How well do first-principles methods describe CuBr2 (C2/m)?

### Volume
| source | value | notes |
|---|---|---|
| r2SCAN+rVV10 | 25.07 Å³/atom | calculated |
| PBE+D3(BJ) | 24.47 Å³/atom | calculated |
| HSE06+D3 | 24.47 Å³/atom | calculated |
| r2SCAN+D3(BJ) | 24.6 Å³/atom | calculated |
| rev-vdW-DF2 | 24.88 Å³/atom | calculated |
| r2SCAN+U+rVV10 | 25.02 Å³/atom | calculated |
| r2SCAN+D4 | 25.51 Å³/atom | calculated |
| r2SCAN | 27.27 Å³/atom | calculated |
| LDA | 22.94 Å³/atom | calculated |
| experiment | 25.58 Å³/atom | 293 K, diffraction |

### Curie-Weiss temperature
| source | value | notes |
|---|---|---|
| r2SCAN+U+rVV10 | -95 K | calculated |
| experiment | -246 K | monoclinic |

### Cohesive energy
| source | value | notes |
|---|---|---|
| r2SCAN | 2.63 eV/atom | calculated |
| r2SCAN+rVV10 | 2.79 eV/atom | calculated |
| experiment | 169 kcal/mol, or 2.443 eV per atom | 298 K |
| experiment | 2.27 eV per atom | heats of formation |

### Density
| source | value | notes |
|---|---|---|
| rev-vdW-DF2 | 4.97 g/cm³ | calculated |
| r2SCAN+D3(BJ) | 5.027 g/cm³ | calculated |
| r2SCAN+U+rVV10 | 4.94 g/cm³ | calculated |
| PBE+D3(BJ) | 5.038 g/cm³ | calculated |
| HSE06+D3 | 5.05 g/cm³ | calculated |
| r2SCAN | 4.53 g/cm³ | calculated |
| r2SCAN+rVV10 | 4.93 g/cm³ | calculated |
| r2SCAN+D4 | 4.85 g/cm³ | calculated |
| experiment | 4.71 g/cm³ | 293 K |
| experiment | 4.77 g/cm³ | monoclinic |

### Formation energy
| source | value | notes |
|---|---|---|
| HSE06+D3 | -0.401 eV/atom | calculated |
| PBE+D3(BJ) | -0.451 eV/atom | calculated |
| r2SCAN | -0.442 eV/atom | calculated |
| r2SCAN+U+rVV10 | -0.453 eV/atom | calculated |
| r2SCAN+D4 | -0.421 eV/atom | calculated |
| LDA | -0.622 eV/atom | calculated |
| rev-vdW-DF2 | -0.511 eV/atom | calculated |
| r2SCAN+rVV10 | -0.423 eV/atom | calculated |
| experiment | -141.8 kJ/mol, or -0.4899 eV/atom | formation enthalpy, monoclinic |
| experiment | -139 kJ/mol, or -0.48 eV/atom | formation enthalpy, 298 K |

### Static dielectric constant
| source | value | notes |
|---|---|---|
| r2SCAN+rVV10 and HSE06 | 7.06 | calculated |
| experiment | 8.1 | single crystal, along c, 80 K, capacitance at 100 kHz |